DFT results

Q: What does vdW-DF-C09 give for beta-indium(III) selenide?
A: The V/N is 25.2 Å³ per atom.
Experimentally, it has a volume of 27.85 Å³/atom (diffraction).

Task: estimate the DFT (LDA) result for rock-salt NaCl in Fm-3m (-1% uniaxial strain along [001]).
Answer: strain energy 0.468 meV/atom and uniaxial stress σ (positive in tension) -0.738 GPa

Task: estimate the PET-OMat-S (machine-learned potential) result for ruthenium hafnium tantalum silicide (Ru<sub>4</sub>HfTaSi<sub>4</sub>) in P4/mmm.
Answer: bulk modulus 206 GPa

Q: What does DFT-PBEsol give for zirconium carbide in P6<sub>3</sub>mc?
A: The density is 5.396 g/cm^3, the mean NN distance is 2.170 Å, the lattice parameter a is 3.647 Å, the length of lattice vector c is 44.12 Å and the average distance from the Zr site to its 4 nearest neighbors is 2.183 Å.
In experiments on ZrC (fcc, Fm-3m), the density is 6.56 g/cm³.

Q: What does DFT-PBE give for WMo3Ni2Pt2 in Pmm2?
A: The V/N is 14.5 Å³ per atom.

Task: estimate the DFT (LDA) result for PtSTe in P-6m2.
Answer: V/N 20.1 Å³ per atom

Task: estimate the DFT-PBEsol result for cobalt tungsten phosphide (CoWP) in Pnma (+1.8% [001]/[100] shear strain) (remark: doubtful: the average over energy may be far from the value at the Fermi level itself, and can even change the other way).
Answer: density of electronic states g(E) within roughly 0.4 eV on either side of the Fermi level 0.617 states/eV per atom

Task: estimate the vdW-DF2 result for ordered W<sub>0.5</sub>Mo<sub>0.5</sub>O<sub>3</sub> in P4/mmm (at a pressure of 7.5 GPa).
Answer: V/N 14.1 Å³ per atom

Task: estimate the DFT-PBEsol result for Sc6InN7 in R-3m (+4.5% biaxial strain in the (0001) plane).
Answer: V/N 12.2 Å³ per atom

Task: estimate the rVV10 result for GaScBN<sub>3</sub> in Amm2 (with the lattice vectors of GaAlBN<sub>3</sub>).
Answer: mean NN distance 1.625 Å and average distance from the Sc site to its 3 nearest neighbors 1.905 Å

Task: estimate the DFT-PBE result for Sn<sub>5</sub>SiGe<sub>6</sub> in P31m (+1% (0001) biaxial strain).
Answer: strain component in the direction normal to (0001) -0.385 %

Task: estimate the PET-OMat-S (machine-learned potential) result for lanthanum manganese vanadium oxide (La<sub>2</sub>MnVO<sub>6</sub>) in R-3.
Answer: minimum optical phonon frequency ω<sub>min</sub> at the Γ point (imaginary modes negative) 42.79 cm-1